monoclinic InGaAlAs3 in Cm, Cm order with 71% unlike pairs by GFN1-xTB (tight binding) => V/N 23.6 Å3/atom
orthorhombic Ba3HfSn2O9 in Cmmm by DFT-PBE => conduction-band effective mass 0.29 m₀
orthorhombic TiVSi4 in F222 by DFT-PBE (remark: doubtful: it includes the strain energy of another functional's geometry) => E_f -0.48 eV per atom
rhombohedral ordered Hf0.8Zr0.2N in R-3m by AM05 => V/N 11.5 Å3/atom
MnNiAs in Pnma by DFT-PBE => magnetization M 0.00 Bohr magnetons per atom
TiTaSi2 in P-6m2, +2.4% uniaxial strain along [001] by DFT-r2SCAN => near-Fermi-level density of states (DOS, window half-width ≈ 0.2 eV) 0.440 states/eV per atom, Fermi-surface average of vF 6.339 10⁵ m/s, axial stress under uniaxial loading (tensile positive) 1.524 GPa
rhombohedral ordered Si0.5Sn0.5 in R3m by DFT-PBE => V/N 27.9 Å3/atom
PbSbAsO6 in P312, +1% biaxial strain in the (0001) plane by PET-MAD-S 1.6 (machine-learned potential) => energy difference ΔE with respect to the unstrained lattice 2.595 meV atom⁻¹, average in-plane stress (tensile positive) 2.984 GPa
trigonal ZnMgSeTe in P3m1 by PBE0@PBE => theoretical lowest direct bandgap 2.012 eV
cubic Ba2Si in Fm-3m by DFT-r2SCAN => B0 23 GPa
KI in Fm-3m, at 3 GPa by DFT (LDA) => hole conductivity effective mass (directional harmonic mean) 0.704 m₀
rhombohedral ordered CuCl0.5Br0.5 in R-3m by DFT (LDA) => B0 82 GPa
monoclinic TiO by DFT (LDA) => E_f -2.97 eV per atom [observed: formation enthalpy -542.66 kJ/mol (alpha)]
tetragonal Ge in P43212 by DFT-PBE => V/N 21.6 Å3/atom [observed: volume 20.45 Å³/atom (diffraction)]
cubic CuIn in Pm-3m by DFT-PBE (remark: doubtful) => Fermi-surface average of vF 11.07 10⁵ m/s
orthorhombic H in Cmce by PET-MAD-S 1.6+D3(BJ) (machine-learned potential) => relative energy vs. the I4/mmm polymorph -4.45 meV atom⁻¹